Computed values

| crystal | symmetry | case | theory | remark | result | experiment |
|---|---|---|---|---|---|---|
| CsCl-type CaHg | Pm-3m | - | rSCAN | - | D(E) averaged from about 0.2 eV below to about 0.2 eV above EF 0.538 states/eV per atom; average band velocity magnitude at EF 8.567 10⁵ m/s | - |
| Sb4AlP5 | I-4m2 | - | PBEsol | - | D(E) averaged from about 0.2 eV below to about 0.2 eV above EF 0.352 states/eV per atom | - |
| MgHf2N | R-3m | relaxed from C2/m | MGGAC | - | D(E) averaged from about 0.2 eV below to about 0.2 eV above EF 0.456 states/eV per atom; average band velocity magnitude at EF 4.193 10⁵ m/s | - |
| rock-salt indium antimonide | Fm-3m | at 1 GPa | HSE06 | - | D(E) averaged from about 0.2 eV below to about 0.2 eV above EF 0.529 states/eV per atom; average band velocity magnitude at EF 11.46 10⁵ m/s | - |
| SrMg2Pt | Cmcm | - | BEEF-vdW | doubtful: the k-mesh, or the interpolation on it, may be too coarse | D(E) averaged from about 0.2 eV below to about 0.2 eV above EF 0.583 states/eV per atom | - |
| VMo8 | I4/mmm | (001) biaxial strain, ε = +0.8% | LDA | - | D(E) averaged from about 0.2 eV below to about 0.2 eV above EF 0.560 states/eV per atom; E_strain 3.240 meV per atom; average of the two in-plane principal stresses (tension taken as positive) 4.214 GPa | - |
| V6Ni3Pt | Amm2 | at 12 GPa | r²SCAN | - | D(E) averaged from about 0.2 eV below to about 0.2 eV above EF 0.878 states/eV per atom | - |
| NbNi3 | Pmmn | [010], [100] shear strain component = +0.75% | HSE06 | - | D(E) averaged from about 0.2 eV below to about 0.2 eV above EF 0.400 states/eV per atom; E_strain 0.079 meV per atom; shear stress τ 0.289 GPa | - |
| Ta3Ni4 | I4/mmm | - | LDA | - | D(E) averaged from about 0.2 eV below to about 0.2 eV above EF 0.520 states/eV per atom | - |
| VCu | P4/mmm | with the lattice vectors of VRh | LDA | - | D(E) averaged from about 0.2 eV below to about 0.2 eV above EF 1.429 states/eV per atom; average band velocity magnitude at EF 2.842 10⁵ m/s | - |
| Sc3Co2Zn | P4/mmm | - | LDA | not the ground state; doubtful | D(E) averaged from about 0.2 eV below to about 0.2 eV above EF 0.634 states/eV per atom | - |
| MnNi3Se2S2 | Cmm2 | - | LDA | - | D(E) averaged from about 0.2 eV below to about 0.2 eV above EF 0.540 states/eV per atom | - |
| NiAu5 | C2/m | - | r²SCAN | - | D(E) averaged from about 0.2 eV below to about 0.2 eV above EF 0.419 states/eV per atom | - |
| rutile vanadium dioxide | - | +2.4% [110] uniaxial strain | vdW-DF-cx | - | D(E) averaged from about 0.2 eV below to about 0.2 eV above EF 0.523 states/eV per atom; spin polarization near EF 91.19 %; maximum site-projected spin moment 1.047 μ_B | - |
| ZrPd6Bi | P4/mmm | - | WC | - | D(E) averaged from about 0.2 eV below to about 0.2 eV above EF 0.435 states/eV per atom | - |
| YCu | Cmcm | - | HSE06 | - | D(E) averaged from about 0.2 eV below to about 0.2 eV above EF 0.627 states/eV per atom; average band velocity magnitude at EF 3.821 10⁵ m/s; shear modulus (VRH average) 22.47 GPa; Hill-averaged Young's modulus 60.46 GPa; νH 0.345; longitudinal acoustic velocity (polycrystalline average) 4.069 km s⁻¹ | YCu (Pm-3m): Poisson's ratio = 0.3 (from measured elastic constants) |